Computed values

MS0 gives Li4CuNI2 (space group Immm) a volume per atom of 20 A^3/atom. SG4 gives Ni3InSnSe2 (space group #166) a volume per atom of 16 A^3/atom. r2SCAN+D3(BJ)+SOC gives BaCa4Cd (space group #123) (-3% biaxial strain in the (001) plane) a volume per atom of 39 A^3/atom. DFT (PBEsol) predicts that YRuIn5 (space group #123) has a volume per atom of 22 A^3/atom. PET-OMat-S (machine-learned potential) predicts that normal spinel magnesium aluminum oxide (-4.5% uniaxial strain along [111]) has a volume per atom of 9 A^3/atom. When unstrained MgAl2O4 (Fd-3m) is measured, the volume is 9.45 Å³/atom (diffraction). WC gives antiperovskite Y3SnC a volume per atom of 23 A^3/atom. DFT (r2SCAN) gives La2RhAu (space group #38) a volume per atom of 26 A^3/atom. HISS predicts that beryllia (BeO) (space group #216) has a volume per atom of 7 A^3/atom. Experiment gives BeO (P63mc) a volume of 6.90 Å³/atom (diffraction).